{"compound": "MgTiO3", "space_group": "C2/m", "method": "MACE-MPA-0 (machine-learned potential)", "atomic volume [Å^3/atom]": 10.8, "measured": "MgTiO3 (R-3): volume = 10.25 Å³/atom (diffraction)"}
{"compound": "BN", "space_group": "P-6m2", "method": "r2SCAN", "remark": "doubtful: it includes the strain energy of another functional's geometry", "formation energy per atom [eV atom⁻¹]": -1.42, "measured": "BN (hexagonal, P63/mmc): formation enthalpy = -252.3 kJ/mol (300 K)"}